Computed values

Compound & Symmetry & Case & Theory & Result & measured \\
\hline
SnZnCu2Se2S2 & Pmn21 & - & HSE06 with spin-orbit coupling & difference between the direct and fundamental band gaps (HSE06+SOC) 0.00 eV; spin–orbit lowering of the HSE06 gap Eg 0.01 eV & - \\
SnCd2Rh3 & Cmmm & (1 0 0) facet & r2SCAN & γ_surf 1.43 J m-2 & - \\
CdAg2SiS4 & Pc & - & r²SCAN+rVV10 & average volume per atom 21.9 Å³ per atom & - \\
Sn8Ge7TaF48 & Fmmm & - & r²SCAN0 & average volume per atom 18.3 Å³ per atom & - \\
hafnium(IV) silicate (HfSiO4) & I41/amd & - & r²SCAN, Reuss's bound at 300 K & bulk modulus in the Reuss approximation at room temperature from the r2SCAN meta-GGA 228.3 GPa & - \\
Cd2MgSe2S & Cmc21 & B in an interstitial position & r²SCAN+rVV10 & binding energy of a single interstitial B atom -3.85 eV; V(host + one B atom) − V(host) 21.0 Å^3; ΔM_tot of the cell on adding one B atom 1 μ_B & - \\
Sn8S7C8N8SeF8 & Cm & - & HSE06+D3 & enthalpy of formation -0.56 eV per atom & - \\
AlCuNi & Cmcm & - & r2SCAN & modulus of rigidity 64 GPa; Young's modulus (Y) 170 GPa & - \\
PtSnO4 & P2/m & - & r2SCAN & B0 214 GPa & - \\
HfTiCu & P4/nmm & - & r2SCAN & B0 130 GPa & - \\
Hf2CN & R-3m & (10-14) facet & r²SCAN+rVV10 & E_vac − EF 2.75 eV & - \\
Sr4Hf3O10 & I4/mmm & - & r2SCAN & B0 153 GPa & - \\
gamma-TiAl & P4/mmm & no spin & r2SCAN & enthalpy of formation -0.44 eV per atom & TiAl (P4/mmm): formation enthalpy -72.7 kJ/mol \\
AlCo4Fe & P3m1 & - & r²SCAN+rVV10 & enthalpy of formation -0.22 eV per atom & - \\
Be2ZnS3 & Fdd2 & - & a fit to the RPA's screening (on r²SCAN's bands) & range-separation parameter μ 1.31 Å⁻¹ & - \\
AlIr3U2 & R-3m & - & r2SCAN & maximum local moment m_max 1.54 μ_B; magnetisation μ0M 0.39 T; spin polarization ratio at the Fermi energy (absolute value) 67 %; FM stabilisation energy against the most favourable competing order 23 meV per magnetic atom & - \\